First-principles data

Experiment gives Si0.5Ge0.5 (diamond-type random alloy, Fd-3m) a highest zone-centre phonon of 490 cm⁻¹ (film, 300 K, Raman scattering). According to SevenNet-0 (machine-learned potential), SiGe (P3m1) (remark: without LO-TO splitting) has a top zone-centre optical mode of 368 1/cm.
At the GW (G0W0 from PBE) level, AgAlO2 (P63/mmc) shows a calculated E_g (direct) of 3.666 eV.